Calculated properties

Crystal, Space group, System, Method, Remark, Atomic volume [Å³ per atom], expt.
diyttrium tricarbide (Y2C3), "I-43d, no. 220", uniaxial strain ε = -1% along [110], PBEsol, -, 13.4, -
Hf3Ti3CoSeS, "P-6, no. 174", -, HISS+SOC, -, 16.1, -
VB3, "R-3m, no. 166", uniaxial strain ε = +1.6% along [1-100], r²SCAN, -, 7.9, -
TiW2NiSi4, "Pm, no. 6", -, r²SCAN, -, 13.6, -
K2BrI, "P4/mmm, no. 123", -, r²SCAN, -, 40.7, -
C6H6O4, "P21, no. 4", -, r2SCAN+D3(BJ), -, 9.1, "volume 9.73 Å³/atom (173 K, diffraction)"
MgLu2SiSe6, R-3, -, r²SCAN, -, 24.0, -
Zr2GeAs3, "P-4m2, no. 115", -, r²SCAN, -, 19.1, -
BaAg2SnSe4, "I-42m, no. 121", -, HSE06, -, 28.5, "BaAg2SnSe4 (I222): volume 27.81 Å³/atom (298 K, diffraction)"
copper aluminium ditelluride (CuAlTe2), "Fdd2, no. 43", -, PBEsol, -, 26.9, -
C6H10INO2, "P-1, no. 2", at p = 2 GPa, HSE06+D3(BJ), -, 8.8, "C6H10INO2 (P-1) at ambient pressure: volume 10.57 Å³/atom (293 K, diffraction)"
Zr3Co4Ge2Si2, "Immm, no. 71", -, MACE-MPA-0 (machine-learned potential), -, 14.7, -
V2WSi6, C222, -, r2SCAN+SOC, -, 12.8, -
LuBiO4, "P21/c, no. 14", -, r²SCAN, -, 13.1, -
In5AlP3Sb3, "P3m1, no. 156", -, PBEsol, -, 28.9, -
RbNaPb2Sb2, "P3m1, no. 156", -, HSE06, -, 36.9, -
LiSc2OsO6, "P21/c, no. 14", biaxially strained by +1% in the (001) plane, r²SCAN, -, 10.6, -
Li2HgSnS2Se2, "Fmm2, no. 42", -, revTPSS, -, 24.7, -
Ge3S4Te2, "P3m1, no. 156", biaxially strained by -0.5% in the (0001) plane, rev-vdW-DF2, -, 22.1, -
GeSiC, Ima2, -, PBEsol, -, 13.5, -
Sn5C3Ge2, "P3m1, no. 156", -, PET-OMAD-S (machine-learned potential), -, 20.2, -
K2ReF6, P-3m1, -, SevenNet-0+D3(BJ) (machine-learned potential), -, 15.3, volume 15.34 Å³/atom (diffraction)
Ta5Al, "Cmmm, no. 65", uniaxial strain ε = +2.25% along [010], MACE-MPA-0 (machine-learned potential), -, 17.8, -
Ga7NP3As3, "R3m, no. 160", at p = 1.5 GPa, r²SCAN, -, 19.7, -
TiCr5Ga2, "P-4m2, no. 115", uniaxial strain ε = +1.5% along [100], PBEsol, -, 12.3, -
Mg3TeSe2, "Immm, no. 71", biaxially strained by +1% in the (010) plane, PBEsol, -, 22.4, -
Na2TeF6, "P-31m, no. 162", "P-31m configuration, 67% heteroatomic pairs", r²SCAN, -, 14.2, -
Zr4Ti4Ag3Hg, "I4mm, no. 107", -, HSE06, -, 19.4, -
Ti2VNi3, "R-3m, no. 166", uniaxial strain ε = -1% along [1-100], r²SCAN, -, 12.8, -
Ni8B3C, "P422, no. 89", biaxially strained by +2.4% in the (110) plane, HSE06, -, 8.7, -
MgHgMn2Te4, "R3m, no. 160", -, HSE06, not the ground state, 33.7, -
In3Al2As5, "R-3m, no. 166", -, MS1, -, 21.0, -